DFT results

orthorhombic ordered Mg0.5Zn0.5Te [Cmmm, #65] by SevenNet-l3i5 (machine-learned potential) -> formation energy -0.63 eV/atom
cubic Na2CdSi [F-43m, #216] by PET-MAD-S 1.6 (machine-learned potential) -> formation energy -0.02 eV/atom
monoclinic FeCo2Se4 [C2/m, #12] by PET-OMat-S (machine-learned potential) -> formation energy -0.26 eV/atom
tetragonal W3P [I-42m, #121] by PET-OMat-S (machine-learned potential) -> formation energy -0.09 eV/atom
trigonal HfTi4NbC6 [P3m1, #156] by optB88-vdW -> formation energy -0.99 eV/atom
tetragonal ordered CdS0.5Se0.25Te0.25 [P4mm, #99] by rev-vdW-DF2 -> formation energy -0.48 eV/atom
monoclinic ordered Mg2Zr0.5Ti0.5O4 [C2/m, #12] by MACE-MPA-0+D3(BJ) (machine-learned potential) -> formation energy -3.11 eV/atom
Ga5BN4Sb2 [P3m1] by PET-OMAD-S (machine-learned potential) -> formation energy -0.20 eV/atom
hexagonal SrFe9As3P2 [P6_3/mmc, #194] by DFT-PBE -> formation energy -0.33 eV/atom
cubic Ni2CoSn [Fm-3m, #225] by rSCAN -> formation energy 0.04 eV/atom
trigonal In2AlN2Sb [P3m1, #156] by r2SCAN+D3(BJ) (remark: doubtful: it includes the strain energy of another functional's geometry) -> formation energy -0.28 eV/atom
rhombohedral Ti3Mo3Co7 [R3m, #160] by DFT-PBEsol -> formation energy -0.26 eV/atom
trigonal YScInN3 [P3m1, #156] by DFT (r2SCAN) (remark: doubtful: it includes the strain energy of another functional's geometry) -> formation energy -1.33 eV/atom
NbTiO4 [Pc] by MACE-MPA-0 (machine-learned potential) -> formation energy -2.82 eV/atom
trigonal InB3N4 [P3m1, #156] by RPBE (remark: doubtful: it includes the strain energy of another functional's geometry) -> formation energy -0.25 eV/atom
γ-TaNO by DFT-PBEsol -> formation energy -2.00 eV/atom
AlB7P8 [Pmm2] by SCAN (remark: doubtful: it includes the strain energy of another functional's geometry) -> formation energy 0.06 eV/atom
GaSbP2 [P-4m2] by DFT-PBE -> formation energy 0.13 eV/atom
Nb2SnC MAX phase [P63/mmc] by AM05 (remark: doubtful: it includes the strain energy of another functional's geometry) -> formation energy -0.54 eV/atom
LiBO2 [P21/c] by DFT (r2SCAN) -> formation energy -2.59 eV/atom; vs measured: formation enthalpy -1017.9 kJ/mol
monoclinic PtGeSb2TeSe4 [Cm, #8] by DFT (r2SCAN) -> formation energy -0.13 eV/atom
hexagonal WVP2Cl2 [P-6m2, #187] by PET-OMat-S (machine-learned potential) (remark: doubtful: it includes the strain energy of another functional's geometry) -> formation energy -0.05 eV/atom
hexagonal antiperovskite SbBa3N [P63/mmc] by DFT (r2SCAN) -> formation energy -1.11 eV/atom
rhombohedral ordered Mg0.2Cd0.2Zn0.6S [R3m, #160] by DFT-PBE -> formation energy -0.90 eV/atom
monoclinic Pd2PSb2Cl [P2_1, #4] by DFT-PBEsol -> formation energy -0.38 eV/atom
hexagonal Co4InGaO7 [P6_3/mmc, #194] by PBE+U -> formation energy -1.61 eV/atom
orthorhombic H2O [Cmc2_1, #36] by rev-vdW-DF2 -> formation energy -1.06 eV/atom; vs measured: H2O (ice I (hexagonal), P63/mmc): formation enthalpy -292.72 kJ/mol, or -1.0113 eV/atom (273 K)
trigonal WSiGe [P3_212, #153] by DFT (r2SCAN) -> formation energy 0.03 eV/atom
rhombohedral ordered Cd0.2Zn0.8O [R3m, #160] by DFT-PBEsol -> formation energy -1.36 eV/atom
hexagonal PbTe [P6_3/mmc, #194] by r2SCAN+rVV10 -> formation energy -0.46 eV/atom; vs measured: PbTe (Fm-3m): formation enthalpy -70.6 kJ/mol, or -0.366 eV per atom (at 298 K)
trigonal Ta2Ag [P-3m1, #164] by DFT-PBE -> formation energy 0.39 eV/atom
wurtzite GaN [P63mc] by PET-OMAD-S (machine-learned potential) -> formation energy -0.61 eV/atom; vs measured: formation enthalpy -160 kJ/mol